First-principles data

Calculations on GaInP₂ [No. 31] with PBEsol yield a calculated bandgap of 1.0 eV. As measured, Ga0.5In0.5P (alloy, F-43m) has a band gap of 1.85 eV (direct). With PBEsol0, we obtain for Cu₁₀HfSr [No. 191] (biaxial ε_∥ = +1.5%, (10-10) plane) a calculated bandgap of 0.0 eV. With rSCAN, we obtain for Hg₂Cd₄S₃Se₃ [No. 156] a calculated bandgap of 0.3 eV. With r²SCAN, we obtain for a two-dimensional (2D) nanosheet of TiZrHf₂N₄Br₄ (in-plane strain: +2.25%, biaxial) a calculated bandgap of 1.6 eV. With PBE, we obtain for Ni₂Co₄Fe₃Si₃ [No. 164] (biaxial ε_∥ = +1%, (0001) plane) a calculated bandgap of 0.0 eV. Calculations on NiAgSrAs₂ [No. 119] (biaxial ε_∥ = -1%, (001) plane) with PBE yield a calculated bandgap of 0.0 eV. With GW (G0W0@PBEsol), we obtain for Li2TaNbS6 [R3] (+2% biaxial strain in the (0001) plane) a calculated bandgap of 1.5 eV. With r2SCAN+D3(BJ), we obtain for wurtzite InAs [No. 186] a calculated bandgap of 0.2 eV. Experimentally, InAs (wurtzite, P63mc) has a band gap of 0.48 eV (nanostructure, 10 K, polarized photocurrent spectroscopy). Calculations on Hf₂LaKO₆ [No. 225] with HSE06@PBE yield a calculated bandgap of 4.9 eV. Calculations on GeSiO₄ [No. 65] with GW (G0W0@PBE) yield a calculated bandgap of 5.5 eV. Calculations on GaAl2BN4 [P3m1] with LDA yield a calculated bandgap of 3.5 eV. Calculations on TiO₂ [No. 152] with HSE06 yield a calculated bandgap of 4.9 eV. When TiO2 (phase not stated) is measured, the band gap is 3.2 eV. Calculations on laffittite (HgAgAsS₃) with HSE06@PBE yield a calculated bandgap of 2.1 eV. When it is measured, the optical gap is 1.9 eV (at an unstated temperature). Calculations on Ga₅P₂As₃ [No. 8] (+4.5% axial strain in the [100] direction) with HSE06@PBE yield a calculated bandgap of 1.3 eV. Measurements on unstrained GaAs0.6P0.4 (alloy, F-43m) find a band gap of 1.91 eV (300 K). Calculations on ZnCdSSe [No. 187] (in the GeZnSSe lattice) with HSE03 yield a calculated bandgap of 1.5 eV. As measured, Cd0.5Zn0.5S0.5Se0.5 (wurtzite, P63mc) has a band gap of 2.45 eV (film, 300 K, optical transmission). Calculations on HP3-SiS₂ with GW (G0W0@PBE) yield a calculated bandgap of 4.3 eV.